DFT-PBEsol predicts that LaBN<sub>2</sub> in R-3m has a compression modulus of 107 GPa.
DFT (r2SCAN) gives Sr3TiAl2O9 in P-3m1 (+1% biaxial strain in the (0001) plane) a min. optical phonon freq. at Γ (imag. as negative) of 130.6 cm^-1.
PET-OMAD-S (machine-learned potential) predicts that Ca2In3Sn in Cm (remark: without LO-TO splitting) has a top zone-centre optical mode of 181 cm^-1.
DFT-PBEsol gives NbMoPt<sub>4</sub> in Pmmm (remark: without LO-TO splitting) a top zone-centre optical mode of 215 cm^-1.
hybrid DFT (HSE06) predicts that HfTa2Zr3N6 in P-6m2 (on the lattice of HfTa2Nb3N6) has a density of states within about 0.4 eV of the Fermi energy of 0.284 states/eV per atom.
HSE12 gives B4TiY in P6/mmm, hexagonal a min. optical phonon freq. at Γ (imag. as negative) of 230.5 cm^-1.
DFT-PBEsol gives NaHgSbTe<sub>4</sub> in I-4 a formation energy of -0.1 eV/atom.
DFT-PBEsol gives GeSi<sub>2</sub>C<sub>3</sub> in Cm (biaxially strained by -1% in the (001) plane) a longest center-to-vertex distance in the Si coordination polyhedron of 1.921 angstrom and a lattice strain Δd/d<sub>0</sub> of the (001) planes of 0.478 %.
DFT (r2SCAN) predicts that GaAl<sub>2</sub>BN<sub>4</sub> in I-42m (under biaxial strain of -3% in the (001) plane, other dimensions fixed) has a mean NN distance of 1.691 angstrom, a shortest center-to-vertex distance in the N coordination polyhedron of 1.586 angstrom and a longest center-to-vertex distance in the N coordination polyhedron of 1.586 angstrom.
DFT-PBEsol gives ordered SiS<sub>0.5</sub>Se<sub>1.5</sub> in C2 a min. optical phonon freq. at Γ (imag. as negative) of 65.26 cm^-1, an average ε<sub>∞</sub> of 6.468, an average κ<sub>L</sub> at 300 K of 4.891 W/mK, a mean κ<sub>lat</sub> of the monoisotopic crystal at T = 300 K of 5.064 W/mK and a n<sub>∞</sub> (orientational average) of 2.543.
SevenNet-l3i5 (machine-learned potential) gives NiZrF<sub>6</sub> in R-3 (remark: doubtful) a volume per atom of 17 Å³ per atom.
MACE-MPA-0 (machine-learned potential) predicts that BaCd<sub>2</sub>O<sub>3</sub> in Immm has a formation energy of -1.6 eV/atom.
DFT-PBEsol predicts that InSbTe<sub>3</sub> in P2<sub>1</sub>/m has a modulus of rigidity (Hill average) of 10.17 GPa, a Young's modulus (Voigt–Reuss–Hill average) of 26.90 GPa, a polycrystalline Poisson's ratio ν (Hill average) of 0.322, a longitudinal wave velocity of the polycrystalline aggregate of 2.491 km/s, an isotropic aggregate V<sub>S</sub> of 1.275 km/s and an elastic Debye temperature θ<sub>D</sub> of 132.8 K.
HSE06+D3 gives NaH<sub>2</sub>N in P-42<sub>1</sub>m (biaxially strained by -1% in the (001) plane) a lattice parameter a of 4.266 angstrom, a density of 1.709 g/cm3, a mean NN distance of 1.374 angstrom, a shortest center-to-vertex distance in the N coordination polyhedron of 1.024 angstrom, a longest center-to-vertex distance in the N coordination polyhedron of 1.024 angstrom and a lattice strain Δd/d<sub>0</sub> of the (001) planes of 1.181 %. In the lab, unstrained NaH2N (Fddd) shows a density of 1.39 g/cm³ (298 K).
DFT-PBEsol predicts that zinc blende CdTe has an average κ<sub>L</sub> at 300 K of 6.620 W/mK and a mean κ<sub>lat</sub> of the monoisotopic crystal at T = 300 K of 6.781 W/mK. In the lab, CdTe (F-43m) shows a thermal conductivity of 5.9 W/(m K) (300 K).
DD-PBE0 predicts that BeCdO<sub>2</sub> in I-42d (-1% axial strain in the [100] direction) has a computed lowest direct band-gap energy E<sub>dir</sub> of 3.330 eV.
MACE-MPA-0 (machine-learned potential) gives ordered InAs<sub>0.8</sub>Sb<sub>0.2</sub> in R3m a compression modulus of 48 GPa.
r2SCAN0 gives ordered Cd<sub>0.8</sub>Hg<sub>0.2</sub>Se in I-4 a computed lowest direct band-gap energy E<sub>dir</sub> of 1.980 eV.
rev-vdW-DF2 predicts that ordered LiTa<sub>0.5</sub>Nb<sub>2.5</sub>O<sub>8</sub> in P1 (remark: doubtful: it includes the strain energy of another functional's geometry) has a ΔE<sub>mix</sub> vs. C2/c LiTa<sub>3</sub>O<sub>8</sub> and C2/c LiNb<sub>3</sub>O<sub>8</sub> of 2.278 meV/atom.
PET-OMat-S (machine-learned potential) gives RbSrMgIn in F-43m a compression modulus of 14 GPa.
r2SCAN+D3(BJ) gives TaSe<sub>2</sub> in R-3m (+3.38% shear, axes [1-100] and [11-20]) a min. optical phonon freq. at Γ (imag. as negative) of 149.5 cm^-1.
BLYP gives ZrNiCuSi<sub>2</sub> in I-4m2 a volume per atom of 15 Å³ per atom.
PET-MAD-S 1.6 (machine-learned potential) predicts that Sr2Sc in R-3m has a modulus of rigidity (Hill average) of 6.82 GPa, a Young's modulus (Voigt–Reuss–Hill average) of 18.00 GPa, an elastic stiffness constant C<sub>11</sub> of 26.24 GPa, an elastic stiffness constant C<sub>12</sub> of 17.71 GPa, an elastic stiffness constant C<sub>13</sub> of 3.84 GPa and an elastic stiffness constant C<sub>33</sub> of 47.30 GPa.
r2SCAN+D3(BJ) gives zinc blende BP (biaxially strained by -2.4% in the (111) plane) a computed lowest direct band-gap energy E<sub>dir</sub> of 3.207 eV. In experiments on BP (F-43m), the smallest direct gap is 4.25 eV (film, photo- and electroreflectance).
rVV10 predicts that InSbS<sub>4</sub> in P2/m (under uniaxial strain of -1.5% in the [010] direction, other dimensions fixed) (remark: doubtful: it relaxed to a cell whose proportions differ from the given one's by over 8%) has a min. optical phonon freq. at Γ (imag. as negative) of 64.50 cm^-1.
vdW-DF-cx gives Ga<sub>3</sub>PAs<sub>2</sub> in I-4m2 (biaxially strained by -1.2% in the (001) plane) an E(ε) − E(0) of 2.402 meV/atom and a mean biaxial stress (tension positive) of -1.415 GPa.
DFT (LDA) predicts that AgAuSn<sub>2</sub> in P4/mmm (remark: without LO-TO splitting) has a top zone-centre optical mode of 119 cm^-1.
DFT (r2SCAN) predicts that ordered Ga<sub>0.5</sub>Al<sub>0.5</sub>As<sub>0.5</sub>Sb<sub>0.5</sub> in Pmm2 (under 4.5 GPa) has a lattice parameter a of 4.103 angstrom, a b lattice parameter of 4.100 angstrom, a lattice parameter c of 5.796 angstrom, a density of 4.997 g/cm3, a mean NN distance of 2.477 angstrom and a shortest center-to-vertex distance in the As coordination polyhedron of 2.442 angstrom.
DFT-PBEsol gives Sc3Ru2Zn in P4/mmm a min. optical phonon freq. at Γ (imag. as negative) of 93.66 cm^-1, a phonon resistivity ρ<sub>ph</sub> perpendicular to c at T = 300 K of 11.73 μΩ·cm, a ρ<sub>ph</sub>(300 K) along c of 13.05 μΩ·cm, an EPC constant λ of 0.361 and an electron mean free path at 300 K of 8.719 nm.
hybrid DFT (HSE06) gives ordered Sn<sub>0.2</sub>Si<sub>0.4</sub>Ge<sub>0.4</sub> in Cm (under 1.5 GPa) a volume per atom of 23 Å³ per atom.
r2SCAN+SOC predicts that Ba<sub>2</sub>CaSbBr<sub>2</sub>Cl in P4/mmm has a volume per atom of 40 Å³ per atom.
DFT (LDA) gives PbCdSSe in R3m a computed energy band gap of 0.3 eV.